NaSi3BO8 (P-1) was studied in DFT (PBEsol), where its calculated least direct gap equals 5.25 eV.
Within B3LYP, α-ZrCr2 is found to have a spin moment of Cr of 3.25 μB.
In the lab, Ti2O3 (R-3c) shows a = 5.139, c = 13.659 Å (D5_1). Within PBE+D3, corundum-type Ti2O3 is found to have a lattice constant a of 5.068 Å and a lattice constant c of 13.881 Å.
Measurements on Pt (Fm-3m) find a volume of 15.08 Å³/atom (diffraction). Pt was studied in r2SCAN+rVV10, where its volume equals 15.1 Å³/atom.
Measurements on CdIn2S4 (Fd-3m) find a smallest direct gap of 2.62 eV (spinel, 300 K, allowed transition, optical). CdIn2S4 (Fd-3m) was studied in vdW-DF-cx, where its calculated least direct gap equals 1.30 eV.
Experimentally, Ba0.6Sr0.4TiO3 (alloy, Pm-3m) has a smallest direct gap of 3.55 eV (film, optical transmission). Within PBE0, monoclinic ordered Ba0.6Sr0.4TiO3 (C2/m) is found to have a calculated least direct gap of 4.16 eV.
In the lab, Ni3TeO6 (R3) shows a band gap of 2.6 eV (single crystal, optical transmittance). Ni3TeO6 (R3) was studied in AM05, where its calculated band gap equals 0.15 eV.
monoclinic Ca4LaO(BO3)3 (Cm) was studied in BEEF-vdW, where its isotropic shear modulus equals 38.1 GPa, its isotropic Young's modulus equals 99.9 GPa, its isotropic Poisson's ratio equals 0.312, its elastic constant C11 equals 144 GPa, its elastic constant C12 equals 55.8 GPa and its elastic constant C13 equals 69.8 GPa.
As measured, CoCl2 (R-3m) has a volume of 21.09 Å³/atom (diffraction). Within rev-vdW-DF2, CdCl2-type CoCl2 (R-3m) is found to have a volume of 20.1 Å³/atom.
MgZn2-type ScFe2 was studied in r2SCAN meta-GGA, where its cohesive energy equals 4.60 eV per atom.
Experimentally, PrScO3 (Pnma) has a volume of 13.01 Å³/atom (298 K, diffraction). perovskite PrScO3 was studied in vdW-DF-cx, where its volume equals 13.0 Å³/atom.
Within r2SCAN meta-GGA, CsCl-type NH4Cl (P-43m) is found to have a lattice constant a of 3.829 Å.